At the SOGGA level, CaPdAuZn (R3m) shows a formation energy of -0.50 eV atom⁻¹.
At the PET-MAD-S 1.6 (machine-learned potential) level, ordered Na0.5Li0.5ZnI3 (Cm) shows an arithmetic mean of the Voigt and Reuss shear moduli of 8.02 GPa, a Hill Young's modulus EH of 20.51 GPa, a νH of 0.279, a longitudinal sound velocity vl (polycrystalline) of 2.438 km s⁻¹, a shear sound speed (polycrystalline) of 1.351 km s⁻¹ and a Debye temperature derived from elastic moduli of 137.2 K.
When unstrained PdSe2 (Pbca) is measured, the volume is 21.20 Å³/atom (diffraction). According to r²SCAN, 1T-palladium diselenide (+1% uniaxial strain along [0001]) has a volume of 20.7 A^3/atom.
At the LDA level, YZr2Ni2 (I4/mmm) (remark: doubtful: it includes the strain energy of another functional's geometry) shows a formation energy of -0.22 eV atom⁻¹.
According to r2SCAN+D4, ordered AlSI0.25Cl0.25Br0.5 (P1) (remark: doubtful) has a hole effective mass (harmonic mean over directions) of 1.351 m_e.
According to GGA-PBEsol, Ag2TiInO4 (C2/m) (on the lattice of Ag2CrInO4) has a mean nearest-neighbor separation of 2.052 Å and a ⟨d⟩ from the Ti site to its 6 NNs of 2.038 Å.
At the r2SCAN0+SOC level, BeCd2Zn5Se8 (R3m) shows a computed Eg of 2.76 eV.
At the r²SCAN level, Ba3GeS4O (R3m) shows a total (electronic + ionic) dielectric constant of 11.7.
According to HSE06, TaW3Mo4 (Pmmm) (+1.5% biaxial strain in the (100) plane) has a DOS near EF (about ±0.2 eV) of 0.398 states/eV per atom and a mean in-plane stress σ∥ (positive = tensile) of 8.543 GPa.
According to HSE06, ScTaP2 (I41/amd) (remark: doubtful: it includes the strain energy of another functional's geometry) has a formation energy of -1.13 eV atom⁻¹.
According to GGA-PBEsol, GaSbO3 (R3m) has a frequency of the lowest Γ-point optical mode (negative values denote imaginary frequencies) of 174.6 1/cm, a mean high-frequency relative permittivity of 5.188, a direction-averaged n(0) of 2.278 and a birefringence Δn (ne − no) of -0.115.
Experimentally, TiCu2Al (Fm-3m) has a volume of 13.66 Å³/atom (diffraction). According to GGA-PBEsol, TiCu2Al (P4/mmm) has a volume of 13.5 A^3/atom.